First-principles data

Formula & Space group & System & Method & Remark & Result & observed \\
\hline
ZrMn$_{2}$Co$_{2}$Cu & Imm2 & - & DFT (PBEsol) & not the ground state & volume 12 Å3/atom & - \\
MgP$_{2}$O$_{6}$ (magnesium metaphosphate) & C2/m & - & HISS+SOC & - & calculated minimum direct energy gap 8.766 eV & - \\
InSb$_{3}$Se$_{4}$Te$_{2}$ & R3m & - & hybrid DFT (HSE06) & - & calculated bandgap 0.6 eV & - \\
RbSnAs & R3m & - & RPA@r²SCAN & - & formation enthalpy -0.4 eV/atom & - \\
MgGe$_{2}$S$_{2}$Se & Immm & - & hybrid DFT (HSE06) & - & calculated minimum direct energy gap 1.327 eV & - \\
Ca2GeTe2F2 & P-4m2 & - & PET-MAD-S 1.6 (machine-learned potential) & without LO-TO splitting & maximum zone-center phonon frequency (no LO-TO splitting) 287 cm-1 & - \\
Ba$_{2}$PdH$_{4}$ & I4/mmm & - & WC & - & formation enthalpy -0.5 eV/atom & - \\
Cd4SSe2Te & Amm2 & - & DFT (r2SCAN) & - & formation enthalpy -0.7 eV/atom & - \\
Au2AgZn & P4/mmm & at 6 GPa & MS-B86bl & - & volume 16 Å3/atom & - \\
KP3 & I4/mcm & - & r²SCAN0 & - & calculated minimum direct energy gap 2.132 eV & - \\
ZrRuCoP$_{2}$ & I$\bar{4}$m2 & - & r²SCAN+rVV10 & - & DOS near E$_{F}$ (about ±0.2 eV) 0.394 states/eV per atom & - \\
rocksalt lead monoselenide & Fm$\bar{3}$m & -3.6% [111] uniaxial strain, lateral dimensions fixed & DFT-LDA & - & lowest q = 0 optical phonon frequency ν$_{opt}$ (minus sign if imaginary) 69.82 cm-1 & - \\
CsRbCaCl$_{4}$ & I4mm & - & DFT (r2SCAN) & - & calculated minimum direct energy gap 5.788 eV & - \\
Ta$_{3}$S$_{2}$ & I4/mmm & - & vdW-DF2 & - & DOS near E$_{F}$ (about ±0.2 eV) 0.436 states/eV per atom & - \\
K$_{2}$GaAlO$_{4}$ & P2/m & - & HISS+SOC & without LO-TO splitting & maximum zone-center phonon frequency (no LO-TO splitting) 627 cm-1 & - \\
YVS$_{4}$ & P$\bar{1}$ & under an applied pressure of 2 GPa & HSE06+D3 & - & calculated minimum direct energy gap 2.358 eV & - \\
Ag$_{2}$HgGeSSe$_{3}$ & Cm & - & PET-OMAD-S (machine-learned potential) & without LO-TO splitting & maximum zone-center phonon frequency (no LO-TO splitting) 337 cm-1 & - \\
CaSnPb$_{3}$S$_{5}$ & Imm2 & - & DFT (PBEsol) & - & electron effective mass 0.24 m₀ & - \\
WO$_{2}$Cl$_{2}$ (tungstyl chloride) & Pmc2$_{1}$ & - & GLLB-SC & - & calculated bandgap 3.8 eV & WO2Cl2 (Cc): band gap 2.8 eV (UV-vis diffuse reflectance) \\
Zn$_{2}$Hg$_{2}$SSe$_{2}$Te & Pmm2 & - & PBE0 & doubtful: it includes the strain energy of another functional's geometry & alloy formation enthalpy from the Pmm2 parent compounds Hg$_{4}$SSe$_{2}$Te and Zn$_{4}$SSe$_{2}$Te 14.87 meV/atom & - \\
Cu3PtGa4 & P4/mmm & - & hybrid DFT (HSE06) & - & calculated bandgap 0.0 eV & - \\
Ba$_{2}$Al$_{3}$GaO$_{8}$ & P1 & - & hybrid DFT (HSE06) & - & volume 15 Å3/atom & - \\
TaZr$_{4}$Zn$_{3}$ & P4/mmm & - & DFT (PBEsol) & - & calculated bandgap 0.0 eV & - \\
L12 TaCo3 & Pm-3m & +0.75% biaxial strain in the (001) plane & PET-MAD-S 1.6 (machine-learned potential) & - & volume 12 Å3/atom & unstrained TaCo3 (Pm-3m): volume 12.36 Å³/atom (diffraction) \\
Nb$_{2}$Ti$_{2}$GeSi & P4mm & - & DFT (r2SCAN) & - & DOS near E$_{F}$ (about ±0.2 eV) 0.602 states/eV per atom & - \\
CaIr$_{2}$Al$_{3}$ & P4/mmm & - & DFT (PBEsol) & - & bulk elastic modulus 126 GPa & - \\
YScPdCu & Amm2 & - & r²SCAN+SOC & - & formation enthalpy -0.6 eV/atom & - \\
NaNbSe$_{2}$ & P6$_{3}$/mmc & - & GW (G0W0@PBE) & - & calculated bandgap 0.8 eV & - \\
As2Se3 & P-3m1 & - & PBEsol+D3 & - & volume 23 Å3/atom & As2Se3 (P21/c): volume 25.62 Å³/atom (diffraction) \\
CaZn$_{3}$O$_{4}$ & P$\bar{4}$m2 & - & rigid-ion Morse (force field) & - & lowest q = 0 optical phonon frequency ν$_{opt}$ (minus sign if imaginary) 71.67 cm-1 & - \\
Na2HgBr3Cl & Cm & - & hybrid DFT (HSE06) & - & volume 33 Å3/atom & - \\
GaAl$_{6}$BN$_{8}$ & P$\bar{4}$m2 & - & HSE06+BSE & - & refractive index at 589 nm including excitonic effects 2.243 & - \\